When AlGa2As3 (Imm2, no. 44) (under uniaxial strain of -1.6% in the [010] direction) is calculated with GFN1-xTB (tight binding) (remark: without LO-TO splitting), the highest-frequency Γ mode without LO–TO splitting is 331 1/cm.
We ran PET-MAD-S 1.6 (machine-learned potential) on SnSi3 (Fmm2, no. 42) (under uniaxial strain of +2% in the [001] direction) (remark: without LO-TO splitting) and found that its highest-frequency Γ mode without LO–TO splitting is 460 1/cm.
When WMo2N3 (Cmc21, no. 36) is calculated with MACE-MPA-0 (machine-learned potential) (remark: without LO-TO splitting), the highest-frequency Γ mode without LO–TO splitting is 632 1/cm.
When Cu2Au (P-3m1, no. 164) is calculated with PET-OMAD-S (machine-learned potential) (remark: without LO-TO splitting), the highest-frequency Γ mode without LO–TO splitting is 236 1/cm.
When AlRu2Ti (P4/mmm, no. 123) (under uniaxial strain of +2% in the [001] direction) is calculated with DFT-PBEsol (remark: without LO-TO splitting), the highest-frequency Γ mode without LO–TO splitting is 345 1/cm.
We ran MACE-MPA-0 (machine-learned potential) on ZnSiCl6 (R-3) (remark: without LO-TO splitting) and found that its highest-frequency Γ mode without LO–TO splitting is 323 1/cm.
We ran rVV10 on trigonal Te (P3221) (remark: without LO-TO splitting) and found that its highest-frequency Γ mode without LO–TO splitting is 123 1/cm. When it is measured, the highest zone-centre phonon is 140 cm⁻¹ (trigonal, 300 K, Raman scattering).
We ran DFT-PBE on CaCO3 (calcium carbonate) (Ama2, no. 40) (remark: without LO-TO splitting) and found that its highest-frequency Γ mode without LO–TO splitting is 1509 1/cm. Experiment gives CaCO3 (Pnma) a highest zone-centre phonon of 1575 cm⁻¹ (298 K, Raman spectroscopy).
When NaGeI3 (P21/m) is calculated with PET-OMat-S (machine-learned potential) (remark: without LO-TO splitting), the highest-frequency Γ mode without LO–TO splitting is 170 1/cm.
When Sn2In4Au3 (P3m1, no. 156) is calculated with PET-OMat-S (machine-learned potential) (remark: without LO-TO splitting), the highest-frequency Γ mode without LO–TO splitting is 125 1/cm.
We ran optB88-vdW on B2 MoW (Pm-3m, no. 221) (remark: without LO-TO splitting) and found that its highest-frequency Γ mode without LO–TO splitting is 172 1/cm.
We ran EAM (force field) on alpha-Zr (P63/mmc) (-0.5% uniaxial strain along [0001]) (remark: without LO-TO splitting) and found that its highest-frequency Γ mode without LO–TO splitting is 181 1/cm.
When 2H-germanium is calculated with PET-MAD-S 1.6 (machine-learned potential) (remark: without LO-TO splitting), the highest-frequency Γ mode without LO–TO splitting is 290 1/cm. Experiment gives it a highest zone-centre phonon of 299 cm⁻¹ (4-layer polytype, powder, Raman).
When a freestanding sheet of InTe (indium monotelluride) (biaxial in-plane strain ε = +1%) is calculated with DFT-PBE (remark: without LO-TO splitting), the highest-frequency Γ mode without LO–TO splitting is 192 1/cm.
We ran optB88-vdW on La2WS6 (R-3) (remark: without LO-TO splitting) and found that its highest-frequency Γ mode without LO–TO splitting is 400 1/cm.
When AuB3As3 (Pm, no. 6) is calculated with PET-MAD-S 1.6 (machine-learned potential) (remark: without LO-TO splitting), the highest-frequency Γ mode without LO–TO splitting is 987 1/cm.
We ran GFN1-xTB (tight binding) on AlGa3As4 (Pmm2, no. 25) ((100) plane strained biaxially by -2%) (remark: without LO-TO splitting) and found that its highest-frequency Γ mode without LO–TO splitting is 342 1/cm.
We ran PET-OMAD-S (machine-learned potential) on Sc5Y2N7 (C2/m) (remark: without LO-TO splitting) and found that its highest-frequency Γ mode without LO–TO splitting is 643 1/cm.
We ran DFT-PBEsol on SnAg2Au (Fm-3m, no. 225) (remark: without LO-TO splitting) and found that its highest-frequency Γ mode without LO–TO splitting is 130 1/cm.
We ran SevenNet-l3i5 (machine-learned potential) on beta-lithium aluminide (+1.5% biaxial strain in (001), no Poisson relaxation) (remark: without LO-TO splitting) and found that its highest-frequency Γ mode without LO–TO splitting is 360 1/cm.
We ran DFT-PBEsol on AlGaIn2N4 (I-4, no. 82) ((001) plane strained biaxially by -1.5%) (remark: without LO-TO splitting) and found that its highest-frequency Γ mode without LO–TO splitting is 682 1/cm.
When Ge2SSe (Pmn21, no. 31) is calculated with DFT (LDA) (remark: without LO-TO splitting), the highest-frequency Γ mode without LO–TO splitting is 290 1/cm.
We ran MACE-MPA-0 (machine-learned potential) on GeC (germanium carbide) (P3m1, no. 156) (-4.5% biaxial strain in (0001), no Poisson relaxation) (remark: without LO-TO splitting) and found that its highest-frequency Γ mode without LO–TO splitting is 758 1/cm.
When AgMg6Sb (Amm2, no. 38) is calculated with PET-OMat-S (machine-learned potential) (remark: without LO-TO splitting), the highest-frequency Γ mode without LO–TO splitting is 259 1/cm.